DFT results

When Cr2V5O8 [C2/m] is calculated with r2SCAN+U, the largest atomic magnetic moment is 2.38 Bohr magnetons, the saturation magnetisation μ_0M_s is 0.22 T and the E(lowest non-FM order) − E(FM) is -208 meV per magnetic atom.
We ran r2SCAN+U on Cs5K2Fe2F11 [Cm] and found that its largest atomic magnetic moment is 3.48 Bohr magnetons, its saturation magnetisation μ_0M_s is 0.00 T and its E(lowest non-FM order) − E(FM) is -30 meV per magnetic atom.
When KNi5 [P6/mmm] is calculated with r2SCAN, the largest atomic magnetic moment is 0.78 Bohr magnetons, the saturation magnetisation μ_0M_s is 0.47 T, the absolute spin polarisation at the Fermi level is 82 % and the E(lowest non-FM order) − E(FM) is 44 meV per magnetic atom.
We ran r2SCAN+U+rVV10 on VF3 [Imma] and found that its largest atomic magnetic moment is 1.54 Bohr magnetons, its saturation magnetisation μ_0M_s is 0.00 T and its E(lowest non-FM order) − E(FM) is -9 meV per magnetic atom.
We ran r2SCAN on Pr2NiScO6 [P21/c] (remark: 4f moments left out; the magnetic order is undecided) and found that its largest atomic magnetic moment is 0.91 Bohr magnetons, its saturation magnetisation μ_0M_s is 0.09 T and its E(lowest non-FM order) − E(FM) is 0.0 meV per magnetic atom.
We ran r2SCAN on ScCoNi2 [P63/mmc] and found that its largest atomic magnetic moment is 1.69 Bohr magnetons, its saturation magnetisation μ_0M_s is 0.40 T, its absolute spin polarisation at the Fermi level is 81 % and its E(lowest non-FM order) − E(FM) is 16 meV per magnetic atom.
When GdBrCl [P-3m1] is calculated with r2SCAN+rVV10, the largest atomic magnetic moment is 7.30 Bohr magnetons, the saturation magnetisation μ_0M_s is 1.12 T and the E(lowest non-FM order) − E(FM) is 0.0 meV per magnetic atom.
When CaEu3Ni4 [P3m1] is calculated with r2SCAN (remark: the magnetic order is undecided), the largest atomic magnetic moment is 6.88 Bohr magnetons, the saturation magnetisation μ_0M_s is 1.24 T and the absolute spin polarisation at the Fermi level is 38 %.
When Ca3TlAs [Cmcm] is calculated with r2SCAN, the largest atomic magnetic moment is 0.21 Bohr magnetons, the saturation magnetisation μ_0M_s is 0.00 T, the absolute spin polarisation at the Fermi level is 0.0 % and the E(lowest non-FM order) − E(FM) is -28.3 meV per magnetic atom.
We ran r2SCAN+U on Mn2VMoO6 [P1] and found that its largest atomic magnetic moment is 4.14 Bohr magnetons, its saturation magnetisation μ_0M_s is 0.75 T and its E(lowest non-FM order) − E(FM) is -20 meV per magnetic atom.
We ran r2SCAN+U on K2CoV2O7 [P-421m] (remark: the magnetic order is undecided) and found that its largest atomic magnetic moment is 2.50 Bohr magnetons, its saturation magnetisation μ_0M_s is 0.18 T and its E(lowest non-FM order) − E(FM) is 0.0 meV per magnetic atom.
We ran r2SCAN+U on MnFeTeO6 [P42nm] and found that its largest atomic magnetic moment is 3.99 Bohr magnetons, its saturation magnetisation μ_0M_s is 0.12 T and its E(lowest non-FM order) − E(FM) is -59.4 meV per magnetic atom.
We ran PBE+U on Mg2NiFeO4 [Cc] and found that its largest atomic magnetic moment is 3.39 Bohr magnetons, its saturation magnetisation μ_0M_s is 0.30 T and its E(lowest non-FM order) − E(FM) is -42 meV per magnetic atom.
As measured, MnO2 (rutile, P42/mnm) has an ordered moment of 2.34 μB (for Mn, neutron scattering). When MnO2 [Pbca] is calculated with r2SCAN+U, the largest atomic magnetic moment is 2.51 Bohr magnetons, the saturation magnetisation μ_0M_s is 0.00 T and the E(lowest non-FM order) − E(FM) is -19.8 meV per magnetic atom.
When Y2Ti5GaGe2 [I4/mmm] is calculated with PBE, the largest atomic magnetic moment is 0.11 Bohr magnetons, the saturation magnetisation μ_0M_s is 0.05 T, the absolute spin polarisation at the Fermi level is 6 % and the E(lowest non-FM order) − E(FM) is 6 meV per magnetic atom.
We ran r2SCAN on K3Na3TcAs3O [P63mc] and found that its largest atomic magnetic moment is 0.82 Bohr magnetons, its saturation magnetisation μ_0M_s is 0.08 T and its E(lowest non-FM order) − E(FM) is 1.7 meV per magnetic atom.